Computed values

We ran DFT (r2SCAN) on MnRhBe2 in Fm-3m and found that its maximum local magnetic moment is 3.31 μ_B, its spontaneous magnetization is 0.92 T, its absolute spin polarisation at the Fermi level is 48 % and its energy by which FM order is favored over the best competing order is 49 meV per magnetic atom. When the manganese nickel silicide MnNiSi<sub>2</sub> in P2<sub>1</sub>/m is calculated with DFT (r2SCAN), the maximum local magnetic moment is 2.39 μ_B, the spontaneous magnetization is 0.00 T, the absolute spin polarisation at the Fermi level is 0.00 % and the energy by which FM order is favored over the best competing order is -65 meV per magnetic atom. When τ-boride Co<sub>20</sub>Al<sub>3</sub>B<sub>6</sub> is calculated with DFT (r2SCAN), the maximum local magnetic moment is 1.51 μ_B, the spontaneous magnetization is 0.96 T and the energy by which FM order is favored over the best competing order is 56 meV per magnetic atom. Measurements on Co20Al3B6 (Fm-3m) find an ordered moment of 0.6 μB (for Co, thermomagnetic measurement) and a saturation moment per atom of 0.41 μB (Cr23C6 type). We ran DFT (r2SCAN) on the Mn-Rh-Pt compound Mn<sub>6</sub>RhPt in P4/mmm and found that its maximum local magnetic moment is 3.92 μ_B, its spontaneous magnetization is 0.73 T, its absolute spin polarisation at the Fermi level is 43 % and its energy by which FM order is favored over the best competing order is -249 meV per magnetic atom. In experiments on Mn3Rh0.5Pt0.5 (alloy), the ordered moment is 3.5 μB (for Mn, 77 K, neutron diffraction).